Computed values

Compound; Symmetry; Case; Theory; Remark; Result; experiment
ordered Sn1.5Si0.5C; P3m1; biaxially strained by -2.4% in the (0001) plane; r2SCAN+rVV10; -; "a 3.172 angstrom; cell parameter along the c axis 12.28 angstrom; calculated density 6.336 g cm⁻³; average nearest-neighbor distance 2.113 angstrom; distance from carbon to the closest atom in its first coordination shell 1.480 angstrom; maximum first-shell bond length around carbon 1.480 angstrom"; -
NiFe; Pm-3m; -; DFT (r2SCAN); -; net magnetization 1.84 μB per atom; Fe0.5Ni0.5 (alloy, Fm-3m): saturation moment per atom = 1.69 μB (experimental value quoted from Swartzendruber et al.)
ordered In0.5Ga0.5S; P-6m2; -; GW (G₀W₀@PBE); -; calculated E_g 1.89 eV; -
Ni2Ge3; P-3m1; -; revPBE; -; calculated E_g 0.00 eV; -
ordered AlSe0.5S0.5; -; ultrathin sheet; DFT (LDA); -; ionisation energy 6.23 eV; -
InGaAl2N4; Cm; -; DFT (r2SCAN); -; calculated E_g 2.21 eV; -
YBiAl2O6; I-42m; -; rVV10+U; doubtful; orientationally averaged effective hole mass (harmonic average) 1.579 m_e; -
Ni2In2SnSb; P-4m2; using the Au2In2SnSb cell parameters; DFT (PBE); -; calculated E_g 0.00 eV; -
Li4ZrCO6; C2; -; PBE0; -; calculated minimum direct energy gap 6.987 eV; -
GePbCSn; P-4m2; biaxially strained by -0.8% in the (001) plane; DFT (LDA); -; calculated E_g 0.00 eV; -
HfNbO4; I4_1/amd; (100) in-plane biaxial strain of +1.5%, no out-of-plane cell relaxation; PET-OMAD-S (machine-learned potential); -; "strain energy 9.187 meV/atom; half-trace of the in-plane stress tensor (compression negative) 9.204 GPa"; -
CsCu2Br3; Cmcm; -; AM05; -; ΔE_f -0.87 eV atom⁻¹; -
Bi3V3N8; Pm; -1.6% [100] uniaxial strain; r2SCAN+D3(BJ); -; calculated minimum direct energy gap 0.867 eV; -
tetragonal SrHfO3; -; -; DFT (PBE); -; ΔE_f -3.40 eV atom⁻¹; SrHfO3 (Pnma): formation enthalpy = -1784 kJ/mol (298 K, Kubaschewski's thermochemical tables)
YHfFe4; F-43m; -; DFT (PBEsol); -; ΔE_f -0.20 eV atom⁻¹; -
GaBP2; P-4m2; -; r2SCAN+D3(BJ); -; atomic volume 15.6 Å³/atom; -
TaW3S7Te; Cm; -; vdW-DF-cx; -; ΔE_f -0.99 eV atom⁻¹; -
W4As3Te2Br3; Pm; -; PBE+D3(BJ); -; ΔE_f 0.03 eV atom⁻¹; -
MgCuO2; Pm; -; SevenNet-0 (machine-learned potential); -; bulk modulus K 99 GPa; -
h-BN; -; +3% [0001] uniaxial strain; non-SCC DFTB+LJ (tight binding); -; calculated minimum direct energy gap 3.516 eV; BN (hexagonal (h-BN), P63/mmc): smallest direct gap = 6.4 eV (film, 300 K, photocurrent spectroscopy)
Ag; R-3m; -; GFN1-xTB (tight binding); -; atomic volume 18.9 Å³/atom; Ag (Fm-3m): volume = 17.05 Å³/atom (293 K, diffraction)
SnZnSe2; P-6m2; -; r2SCAN+rVV10; -; "a 3.968 angstrom; cell parameter along the c axis 17.82 angstrom; calculated density 4.675 g cm⁻³; average nearest-neighbor distance 2.544 angstrom"; -
CdHgZnS3; P3m1; +6.75% shear strain between [1-100] and [11-20]; CHGNet 0.3.0 (machine-learned potential); -; "strain energy 3.205 meV/atom; σ_shear 0.684 GPa"; -
ZrW2Mo; P2/m; -; RPBE; without LO-TO splitting; maximum zone-center phonon frequency (no LO-TO splitting) 253 cm-1; -